formula, symmetry, method, result, measured
A15 Mo3Pt, Pm-3n, r²SCAN, cell volume per atom 15.5 Å³ per atom, volume = 15.50 Å³/atom (diffraction)
LaPdCd2, Cmcm, r²SCAN, shear modulus G 28 GPa; elastic modulus 74 GPa, -
Bi2TeS2, "R3m, No. 160", r²SCAN, cell volume per atom 29.9 Å³ per atom, -
PtSnTe, P213, r²SCAN, cell volume per atom 23.4 Å³ per atom, -